PET-OMat-S (machine-learned potential) run on SnGeSi4 (Imm2), -1.5% biaxial strain in the (001) plane finished: volume = 22.8 Å³/atom
DFT-LDA run on Mg3Se2Te (P3m1) finished: volume = 28.2 Å³/atom
PBE+U run on ZrZnO3 (R3c) finished: volume = 11.8 Å³/atom
GGA-PBEsol run on Si2CGe (Pmn2_1) finished: volume = 14.7 Å³/atom
GGA-PBEsol run on Ti2ZrHfO8 (C222), under biaxial strain of -1.5% in the (001) plane finished: volume = 12.5 Å³/atom
rSCAN run on Ga2CS (P3m1) finished: volume = 16.3 Å³/atom
GGA-PBEsol run on KSrCO3F (P-6m2) finished: volume = 15.9 Å³/atom; vs expt.: volume 16.07 Å³/atom (293 K, diffraction)
revPBE run on Cd5Sn (R32) finished: volume = 25.1 Å³/atom
r²SCAN run on PbHfBa2O6 (P4/mmm) finished: volume = 15.1 Å³/atom
r²SCAN run on VTaO5 (I4mm) finished: volume = 16.9 Å³/atom; vs expt.: VTaO5 (Pnma): volume 16.19 Å³/atom (diffraction)
GGA-PBE run on NbHfGe2Si2 (C2) finished: volume = 16.3 Å³/atom
DFT-LDA run on ZrAl2BaO6 (R32), at 6 GPa finished: volume = 10.3 Å³/atom